Computed values

HfPdNiAl [P63mc], (10-10) surface, 10.8 Å film / r2SCAN+rVV10 / density of states within about 0.2 eV of the Fermi level: 0.512 states/eV per atom
Ba₄HfO₆ [R3̄c] / HSE / calculated widest gap near the Fermi level: 4.513 eV / calculated gap between filled and empty levels: 4.513 eV
SrAl4O7 [C2/c], As substituting for O (site 1 of 4), 1 in 28 / SCAN+rVV10 / net spin moment of the cell: 1 μB / largest spin moment on one atom: 0.339 μB
Ca₃Mg₂Ga₄ [C2/m], Va_Ga⁰ defect (3-fold site), 27-atom cell / HSE / density of states within about 0.4 eV of the Fermi level: 0.387 states/eV per atom
Sr₂Au₅Al₅ [Pmmm], Ag_Au defect (next to 6 Al), 1 in 10 / v2-sregTM / density of states within about 0.4 eV of the Fermi level: 0.372 states/eV per atom
In₃S₄ [Fd3̄m] / r²SCAN / volume: 24 Å³/atom [expt.: volume = 22.02 Å³/atom (diffraction)]
ScZn2Ga [P4/mmm], neutral Ga vacancy, 32-atom cell / HSE / density of states within about 0.4 eV of the Fermi level: 0.436 states/eV per atom
Sc4C2SbP [P-6m2], neutral Sb interstitial, 32-atom cell / r2SCAN+SOC / density of states within about 0.4 eV of the Fermi level: 0.200 states/eV per atom
BaCuSi [P4/nmm], (100) face, 6.2 Å film / GGA-PBEsol / surface energy: 0.7 J/m2
Zr₃TiWSi₃ [P6̄c2], Zrᵢ⁰ defect, 32-atom cell, from the pure elements / GGA-PBEsol / formation energy: 3.7 eV
CdS [P42/mnm], (001) surface, 10.4 Å film / HSE / calculated band gap: 2.5 eV [expt.: bulk CdS (P63mc): band gap = 2.4 eV (295 K)]
BiAlO₃ [Pcca], (001) face, 4.9 Å film / r2SCAN+D4 / ionization potential: 5.1 eV
ZrTiIr [C2/m], Y_Zr defect, 1 in 12 / r²SCAN / density of states within about 0.4 eV of the Fermi level: 0.723 states/eV per atom
Ir₇Al [Fm3̄m] / GGA-PBEsol / density of states within about 0.4 eV of the Fermi level: 0.803 states/eV per atom
L12 TiIr3 [Pm-3m], La substituting for Ti, 1 in 8 / r²SCAN / substitution energy: 3.2 eV
ScPt2Si2 [P4/nmm] / r2SCAN+SOC / density of states within about 0.4 eV of the Fermi level: 0.435 states/eV per atom
Pd₆AgZn₂ [Fmmm] / r2SCAN-L (remark: doubtful: it includes the strain energy of another functional's geometry) / formation energy: -0.3 eV/atom
GdFe₅ [P6/mmm] / r²SCAN / density of states within about 0.4 eV of the Fermi level: 0.781 states/eV per atom / spin polarisation near the Fermi level: -50.25 % / largest spin moment on one atom: 7.110 μB
GeSi₁₁ [R3] / SCAN / calculated widest gap near the Fermi level: 0.660 eV / calculated gap between filled and empty levels: 0.660 eV
MnGe [P6/mmm], (101̄0) face, 11.6 Å film / HSE / density of states within about 0.2 eV of the Fermi level: 0.364 states/eV per atom / spin polarisation near the Fermi level: -11.37 % / largest spin moment on one atom: 3.603 μB
Cu2ZnAsS4 [I-42m], Te substituting for S, 1 in 16 / HSE (remark: doubtful: the cells may differ in a second way, such as a distortion that only some of them made, so their differences needn't come from the stated change) / substitution energy: 0.5 eV
LaRhGa₃ [I4mm] / HISS / density of states within about 0.4 eV of the Fermi level: 0.443 states/eV per atom
FeNiZn₂ [P4mm], Ni_Zn⁰ defect (next to 4 Fe and 8 Zn), 32-atom cell, from the pure elements / HSE (remark: doubtful: it includes the strain energy of another functional's geometry) / formation energy: -0.6 eV
CsTiO₆I [P312], (112̄0) face, 7.8 Å film / r2SCAN+D3(BJ) / electron affinity: 5.3 eV